DFT results

Calculations on Ru3Ni [Pmmm] with PBE yield a volume of 13 A^3/atom.
Calculations on monoclinic Na₄FeO₃ [Cc, monoclinic] (+1% uniaxial strain along [001]) with PET-OMat-S (machine-learned potential) yield a volume of 16 A^3/atom. When unstrained Na4FeO3 (Cc) is measured, the volume is 14.99 Å³/atom (diffraction).
With r2SCAN, we obtain for LiAuTe [Fddd] a hole conductivity effective mass (directional harmonic mean) of 0.570 m_e.
Calculations on Sn3Ge5 [P3m1] (+1% biaxial strain in the (0001) plane, other dimensions held) with PBEsol yield an E_strained − E_unstrained of 1.937 meV/atom and an average in-plane normal stress (+ tensile, − compressive) of 1.301 GPa.
Calculations on CaHfNi4Si4 [C2/m] (-1% uniaxial strain along [100]) with PET-OMat-S (machine-learned potential) yield an E_strained − E_unstrained of 0.738 meV/atom and an applied uniaxial stress (σ > 0 for tension) of -1.655 GPa.
With PBEsol, we obtain for B1 MgSe (+2.4% biaxial strain in the (111) plane) a volume of 21 A^3/atom.
Calculations on CaAl2ZrO6 [R32] with PBEsol yield an E_f of -3.2 eV/atom.
Calculations on GeHf2O6 [C2] (+3.6% biaxial strain in the (100) plane) with PBE yield a unit cell dimension a of 9.802 Å, a length of lattice vector b of 6.245 Å, a lattice parameter c of 6.626 Å, a density of 4.304 g/cm3, an average nearest-neighbour interatomic distance of 1.847 Å and a minimum first-shell distance around O of 1.761 Å.